First-principles data

tetragonal BaTiO3 (space group P4mm), -0.8% uniaxial strain along [001]; SevenNet-l3i5 (machine-learned potential); energy relative to the unstrained cell 0.175 meV/atom; uniaxial stress, positive in tension -0.529 GPa
ZnCdO2 (space group P4/mmm), +3.6% biaxial strain in the (100) plane; r²SCAN; lattice constant c 4.677 Å; density 7.243 g/cm³; mean distance to the nearest neighbour 2.270 Å; shortest distance from Cd to its first shell of neighbours 2.270 Å; longest distance from Cd to its first shell of neighbours 2.339 Å; strain normal to the (100) plane -3.162 %
NbScBa₂O₆ (space group P4/mmm, no. 123), ε_[110] = +1%, uniaxial; HSE; calculated smallest direct gap 1.841 eV
ordered Sn₀.₁₂₅Ge₀.₁₂₅Si₀.₇₅ (space group P-42m, no. 111), under 1.5 GPa pressure; GGA-PBEsol; volume 21.5 Å³ per atom
RbDyCoO3 (space group C2/m); PBE+U; volume 15.7 Å³ per atom
NaCl-type BaTe; PET-OMat-S (machine-learned potential); volume 44.6 Å³ per atom; vs experiment: volume 42.62 Å³/atom (diffraction)
CdSiAs₂ (space group P3m1, no. 156); PET-MAD-S 1.6 (machine-learned potential); volume 24.9 Å³ per atom
Hf3ZrN2 (space group Amm2), -3% biaxial strain in the (001) plane, other dimensions held; GGA-PBE (remark: doubtful); energy relative to the unstrained cell 46.44 meV/atom
Pt₂VSe₆ (space group C2/m, no. 12), -1.5% (001) biaxial strain; PBE+D3(BJ); volume 19.8 Å³ per atom
ordered In₀.₅Ga₀.₅AlO₃ (space group R3, no. 146), +0.75% (0001) biaxial strain; GGA-PBEsol; hole mass (harmonic mean over directions) 2.518 m_e; energy relative to the unstrained cell 1.410 meV/atom; mean in-plane stress, positive in tension 3.384 GPa
ordered Mg₀.₂₅Zn₀.₇₅O (space group Cm, no. 8); r²SCAN; volume 11.9 Å³ per atom
C15 ZrV2 (space group Fd-3m), on the lattice of ZrMo2; GGA-PBE; mean distance to the nearest neighbour 2.844 Å; mean distance from the V site to its 6 nearest neighbours 2.689 Å
ordered PbS₀.₅Se₀.₅ (space group P3m1, no. 156); PBEsol+SOC; electron effective mass 0.37 electron masses
Ga7AlP3As5 (space group Cm), +0.8% biaxial strain in the (001) plane; GFN1-xTB (tight binding); energy relative to the unstrained cell 0.952 meV/atom; mean in-plane stress, positive in tension 0.829 GPa
fcc Al, I4/mmm starting geometry; GGA-PBE; bulk modulus 79 GPa; vs experiment: bulk modulus 70 GPa
Ag₃Cu₃Ni₂ (space group P-6m2, no. 187); PET-OMat-S (machine-learned potential) (remark: without LO-TO splitting); highest zone-center phonon 266 cm⁻¹
ordered Ir₂Ge₀.₅Si₀.₅ (space group P-6m2, no. 187); PET-OMat-S (machine-learned potential); elastic constant C11 289.8 GPa; elastic constant C12 376.8 GPa; elastic constant C13 164.4 GPa; elastic constant C33 357.5 GPa; elastic constant C44 65.21 GPa
TaCu₂TlS₄ (space group Ama2, no. 40), +1.2% (001) biaxial strain; GGA-PBEsol; energy relative to the unstrained cell 0.464 meV/atom; mean in-plane stress, positive in tension 0.409 GPa
ReWS₂Te₂ (space group P-6m2, no. 187), under 1 GPa pressure; rev-vdW-DF2; volume 21.2 Å³ per atom
GaAgS₂ (space group R3m, no. 160); SevenNet-0+D3(BJ) (machine-learned potential); energy relative to the I-42d structure 112.4 meV/atom
ZnSnO₂ (space group P4mm, no. 99), under 6 GPa pressure; rev-vdW-DF2; volume 14.5 Å³ per atom
PdCoSbAs (space group Pmm2, no. 25), -2.4% (001) biaxial strain; r²SCAN; density of states within about 0.2 eV of the Fermi level 0.522 states/eV per atom; energy relative to the unstrained cell 10.69 meV/atom; mean in-plane stress, positive in tension -4.226 GPa
ordered Ga₀.₂₅Al₀.₇₅N (space group P-43m, no. 215); GGA-PBEsol; lattice constant a 4.409 Å; density 4.004 g/cm³; mean distance to the nearest neighbour 1.903 Å; shortest distance from Ga to its first shell of neighbours 1.950 Å; longest distance from Ga to its first shell of neighbours 1.950 Å
AlGaCO (space group P3m1, no. 156), under 10 GPa pressure; GGA-PBEsol (remark: doubtful: the average over energy may be far from the value at the Fermi level itself, and can even change the other way); density of states within about 0.2 eV of the Fermi level 0.114 states/eV per atom